{"formula": "trigonal F6GePd", "sg": "P-31c, trigonal", "case": "600 K", "xc": "r2SCAN", "phononic part of the thermal conductivity for heat flow along the crystallographic a axis [W/(m K)]": 2.8, "κ_L,b [W/(m K)]": 2.8, "lattice thermal conductivity along [001] [W/(m K)]": 3.4}
{"formula": "tetragonal LaSF (lanthanum fluorosulfide)", "sg": "P4/nmm, tetragonal", "case": "600 K", "xc": "r2SCAN", "phononic part of the thermal conductivity for heat flow along the crystallographic a axis [W/(m K)]": 2.4, "κ_L,b [W/(m K)]": 2.4, "lattice thermal conductivity along [001] [W/(m K)]": 2.2}
{"formula": "monoclinic AsIn3S3", "sg": "Cm, monoclinic", "case": "600 K", "xc": "r2SCAN+rVV10", "lattice thermal conductivity (k_L) [W/(m K)]": 0.98, "isotope-pure lattice thermal conductivity (LTC) [W/(m K)]": 0.98, "phonon thermal conductivity for a grain size of 100 nm [W/(m K)]": 0.83, "thermal diffusivity of the lattice [mm²/s]": 0.66, "heat capacity at constant volume (C_v) [MJ/(m³ K)]": 1.49, "heat-capacity-weighted phonon–phonon linewidth in per cent of frequency": 7.1}
{"formula": "monoclinic KYP4O12 (potassium yttrium polyphosphate)", "sg": "C2/c, monoclinic", "case": "600 K", "xc": "r2SCAN", "phononic part of the thermal conductivity for heat flow along the crystallographic a axis [W/(m K)]": 1.1, "κ_L,b [W/(m K)]": 1.1, "lattice thermal conductivity along [001] [W/(m K)]": 1.0}
{"formula": "Ba2ScHO3", "sg": "I4mm", "case": "at 300 K", "xc": "r2SCAN", "phononic part of the thermal conductivity for heat flow along the crystallographic a axis [W/(m K)]": 6.3, "κ_L,b [W/(m K)]": 6.3, "lattice thermal conductivity along [001] [W/(m K)]": 3.4}
{"formula": "Mg2SnO4", "sg": "Pbam", "case": "at 600 K", "xc": "r2SCAN", "lattice thermal conductivity (k_L) [W/(m K)]": 5.0, "isotope-pure lattice thermal conductivity (LTC) [W/(m K)]": 5.0, "phonon thermal conductivity for a grain size of 100 nm [W/(m K)]": 4.1, "thermal diffusivity of the lattice [mm²/s]": 1.4, "heat capacity at constant volume (C_v) [MJ/(m³ K)]": 3.45, "heat-capacity-weighted phonon–phonon linewidth in per cent of frequency": 4.6}
{"formula": "orthorhombic B2C2Mg", "sg": "Pnnm, orthorhombic", "case": "600 K", "xc": "r2SCAN", "phononic part of the thermal conductivity for heat flow along the crystallographic a axis [W/(m K)]": 34, "κ_L,b [W/(m K)]": 5.6, "lattice thermal conductivity along [001] [W/(m K)]": 50}
{"formula": "orthorhombic Cs2Pt3S4", "sg": "Fmmm, orthorhombic", "case": "600 K", "xc": "r2SCAN+rVV10", "lattice thermal conductivity (k_L) [W/(m K)]": 1.6, "isotope-pure lattice thermal conductivity (LTC) [W/(m K)]": 1.6, "phonon thermal conductivity for a grain size of 100 nm [W/(m K)]": 1.4, "thermal diffusivity of the lattice [mm²/s]": 1.0, "heat capacity at constant volume (C_v) [MJ/(m³ K)]": 1.55, "heat-capacity-weighted phonon–phonon linewidth in per cent of frequency": 2.7}
{"formula": "monoclinic perovskite bismuth manganite", "sg": "C2/c, monoclinic", "case": "600 K", "xc": "r2SCAN+U", "phononic part of the thermal conductivity for heat flow along the crystallographic a axis [W/(m K)]": 1.8, "κ_L,b [W/(m K)]": 1.4, "lattice thermal conductivity along [001] [W/(m K)]": 1.5}
{"formula": "orthorhombic Y2WO6 (yttrium oxytungstate)", "sg": "P2_12_12_1, orthorhombic", "case": "300 K", "xc": "r2SCAN", "phononic part of the thermal conductivity for heat flow along the crystallographic a axis [W/(m K)]": 3.4, "κ_L,b [W/(m K)]": 3.3, "lattice thermal conductivity along [001] [W/(m K)]": 3.3}
{"formula": "orthorhombic LiMn4O8", "sg": "P2_12_12_1, orthorhombic", "case": "300 K", "xc": "r2SCAN+U", "lattice thermal conductivity (k_L) [W/(m K)]": 14, "isotope-pure lattice thermal conductivity (LTC) [W/(m K)]": 14, "phonon thermal conductivity for a grain size of 100 nm [W/(m K)]": 6.6, "thermal diffusivity of the lattice [mm²/s]": 5.0, "heat capacity at constant volume (C_v) [MJ/(m³ K)]": 2.78, "heat-capacity-weighted phonon–phonon linewidth in per cent of frequency": 0.95}
{"formula": "tetragonal CsGdTe4", "sg": "P4/nbm, tetragonal", "case": "300 K", "xc": "r2SCAN+rVV10", "phononic part of the thermal conductivity for heat flow along the crystallographic a axis [W/(m K)]": 1.4, "κ_L,b [W/(m K)]": 1.4, "lattice thermal conductivity along [001] [W/(m K)]": 0.62}
{"formula": "triclinic Li2W2O7 (lithium ditungstate)", "sg": "P-1, triclinic", "case": "600 K", "xc": "r2SCAN", "phononic part of the thermal conductivity for heat flow along the crystallographic a axis [W/(m K)]": 3.0, "κ_L,b [W/(m K)]": 1.7, "lattice thermal conductivity along [001] [W/(m K)]": 2.2}
{"formula": "monoclinic AgGaSe3Zn", "sg": "Cm, monoclinic", "case": "300 K", "xc": "r2SCAN+rVV10", "phononic part of the thermal conductivity for heat flow along the crystallographic a axis [W/(m K)]": 1.7, "κ_L,b [W/(m K)]": 2.3, "lattice thermal conductivity along [001] [W/(m K)]": 1.6}
{"formula": "orthorhombic Ba2MgS5Zr", "sg": "Cmc2_1, orthorhombic", "case": "300 K", "xc": "r2SCAN+rVV10", "phononic part of the thermal conductivity for heat flow along the crystallographic a axis [W/(m K)]": 2.5, "κ_L,b [W/(m K)]": 1.0, "lattice thermal conductivity along [001] [W/(m K)]": 1.1}
{"formula": "rhombohedral CrGeMn2S6", "sg": "R3, rhombohedral", "case": "300 K", "xc": "r2SCAN", "remark": "metallic, and in good metals electrons carry most of the heat; the lattice part leaves out scattering by electrons, so may be too high", "lattice thermal conductivity (k_L) [W/(m K)]": 3.3, "isotope-pure lattice thermal conductivity (LTC) [W/(m K)]": 3.3, "phonon thermal conductivity for a grain size of 100 nm [W/(m K)]": 2.3, "thermal diffusivity of the lattice [mm²/s]": 1.6, "heat capacity at constant volume (C_v) [MJ/(m³ K)]": 2.10, "heat-capacity-weighted phonon–phonon linewidth in per cent of frequency": 2.0}
{"formula": "triclinic Hf7O16Zr", "sg": "P-1, triclinic", "case": "300 K", "xc": "r2SCAN", "phononic part of the thermal conductivity for heat flow along the crystallographic a axis [W/(m K)]": 9.7, "κ_L,b [W/(m K)]": 10, "lattice thermal conductivity along [001] [W/(m K)]": 9.1}
{"formula": "monoclinic F3KMnO3P", "sg": "P2_1/c, monoclinic", "case": "300 K", "xc": "r2SCAN+U", "lattice thermal conductivity (k_L) [W/(m K)]": 1.3, "isotope-pure lattice thermal conductivity (LTC) [W/(m K)]": 1.3, "phonon thermal conductivity for a grain size of 100 nm [W/(m K)]": 1.1, "thermal diffusivity of the lattice [mm²/s]": 0.55, "heat capacity at constant volume (C_v) [MJ/(m³ K)]": 2.31, "heat-capacity-weighted phonon–phonon linewidth in per cent of frequency": 3.9}
{"formula": "AlSbO4", "sg": "I41md", "case": "at 600 K", "xc": "r2SCAN", "lattice thermal conductivity (k_L) [W/(m K)]": 12, "isotope-pure lattice thermal conductivity (LTC) [W/(m K)]": 12, "phonon thermal conductivity for a grain size of 100 nm [W/(m K)]": 8.1, "thermal diffusivity of the lattice [mm²/s]": 3.4, "heat capacity at constant volume (C_v) [MJ/(m³ K)]": 3.63, "heat-capacity-weighted phonon–phonon linewidth in per cent of frequency": 1.8}
{"formula": "monoclinic BaBi2O4", "sg": "C2/m, monoclinic", "case": "300 K", "xc": "r2SCAN+rVV10", "phononic part of the thermal conductivity for heat flow along the crystallographic a axis [W/(m K)]": 0.94, "κ_L,b [W/(m K)]": 5.1, "lattice thermal conductivity along [001] [W/(m K)]": 1.3}
{"formula": "Sr2TmTaO6", "sg": "P21/c", "case": "at 300 K", "xc": "r2SCAN", "lattice thermal conductivity (k_L) [W/(m K)]": 3.4, "isotope-pure lattice thermal conductivity (LTC) [W/(m K)]": 3.4, "phonon thermal conductivity for a grain size of 100 nm [W/(m K)]": 2.6, "thermal diffusivity of the lattice [mm²/s]": 1.4, "heat capacity at constant volume (C_v) [MJ/(m³ K)]": 2.45, "heat-capacity-weighted phonon–phonon linewidth in per cent of frequency": 2.9}
{"formula": "orthorhombic CrOCl (chromium(III) oxychloride)", "sg": "Pmmn, orthorhombic", "case": "300 K", "measured": "thermal conductivity = 21.6 W/(m K) (single crystal, in the basal plane, 300 K, frequency-domain thermoreflectance)", "xc": "r2SCAN+U+rVV10", "lattice thermal conductivity (k_L) [W/(m K)]": 28, "isotope-pure lattice thermal conductivity (LTC) [W/(m K)]": 30, "phonon thermal conductivity for a grain size of 100 nm [W/(m K)]": 15, "thermal diffusivity of the lattice [mm²/s]": 14, "heat capacity at constant volume (C_v) [MJ/(m³ K)]": 2.07, "heat-capacity-weighted phonon–phonon linewidth in per cent of frequency": 0.65}
{"formula": "tetragonal H4Na2Pt", "sg": "I4/mmm, tetragonal", "case": "300 K", "xc": "r2SCAN", "phononic part of the thermal conductivity for heat flow along the crystallographic a axis [W/(m K)]": 4.0, "κ_L,b [W/(m K)]": 4.0, "lattice thermal conductivity along [001] [W/(m K)]": 2.6}
{"formula": "BiAlTeO6", "sg": "P-31c", "case": "at 600 K", "xc": "r2SCAN", "phononic part of the thermal conductivity for heat flow along the crystallographic a axis [W/(m K)]": 3.7, "κ_L,b [W/(m K)]": 3.7, "lattice thermal conductivity along [001] [W/(m K)]": 2.6}
{"formula": "delafossite silver ferrite", "sg": "R-3m, rhombohedral", "case": "300 K", "xc": "r2SCAN+U", "lattice thermal conductivity (k_L) [W/(m K)]": 21, "isotope-pure lattice thermal conductivity (LTC) [W/(m K)]": 21, "phonon thermal conductivity for a grain size of 100 nm [W/(m K)]": 13, "thermal diffusivity of the lattice [mm²/s]": 7.6, "heat capacity at constant volume (C_v) [MJ/(m³ K)]": 2.70, "heat-capacity-weighted phonon–phonon linewidth in per cent of frequency": 1.7}
{"formula": "rhombohedral HfSe2 (hafnium diselenide)", "sg": "R-3m, rhombohedral", "case": "600 K", "xc": "r2SCAN+rVV10", "phononic part of the thermal conductivity for heat flow along the crystallographic a axis [W/(m K)]": 5.5, "κ_L,b [W/(m K)]": 5.5, "lattice thermal conductivity along [001] [W/(m K)]": 1.1}
{"formula": "orthorhombic Ba3MgSi2", "sg": "Ibam, orthorhombic", "case": "600 K", "xc": "r2SCAN", "phononic part of the thermal conductivity for heat flow along the crystallographic a axis [W/(m K)]": 0.70, "κ_L,b [W/(m K)]": 0.72, "lattice thermal conductivity along [001] [W/(m K)]": 0.85}
{"formula": "rhombohedral CoGeTe3", "sg": "R-3, rhombohedral", "case": "300 K", "xc": "r2SCAN+rVV10", "lattice thermal conductivity (k_L) [W/(m K)]": 11, "isotope-pure lattice thermal conductivity (LTC) [W/(m K)]": 11, "phonon thermal conductivity for a grain size of 100 nm [W/(m K)]": 4.5, "thermal diffusivity of the lattice [mm²/s]": 7.0, "heat capacity at constant volume (C_v) [MJ/(m³ K)]": 1.53, "heat-capacity-weighted phonon–phonon linewidth in per cent of frequency": 1.4}
{"formula": "Cu2GaAlSe4", "sg": "I-4", "case": "at 600 K", "xc": "r2SCAN", "phononic part of the thermal conductivity for heat flow along the crystallographic a axis [W/(m K)]": 3.0, "κ_L,b [W/(m K)]": 3.0, "lattice thermal conductivity along [001] [W/(m K)]": 3.0}
{"formula": "tetragonal Cd2MgSe4Zn", "sg": "I-4, tetragonal", "case": "300 K", "xc": "r2SCAN+rVV10", "phononic part of the thermal conductivity for heat flow along the crystallographic a axis [W/(m K)]": 5.2, "κ_L,b [W/(m K)]": 5.2, "lattice thermal conductivity along [001] [W/(m K)]": 4.8}
{"formula": "monoclinic Er2OS2", "sg": "P2_1/c, monoclinic", "case": "300 K", "xc": "r2SCAN", "phononic part of the thermal conductivity for heat flow along the crystallographic a axis [W/(m K)]": 3.4, "κ_L,b [W/(m K)]": 4.3, "lattice thermal conductivity along [001] [W/(m K)]": 3.7}
{"formula": "rhombohedral ScBr3 (scandium bromide)", "sg": "R-3, rhombohedral", "case": "300 K", "xc": "r2SCAN+rVV10", "lattice thermal conductivity (k_L) [W/(m K)]": 1.8, "isotope-pure lattice thermal conductivity (LTC) [W/(m K)]": 1.8, "phonon thermal conductivity for a grain size of 100 nm [W/(m K)]": 1.4, "thermal diffusivity of the lattice [mm²/s]": 1.4, "heat capacity at constant volume (C_v) [MJ/(m³ K)]": 1.32, "heat-capacity-weighted phonon–phonon linewidth in per cent of frequency": 2.3}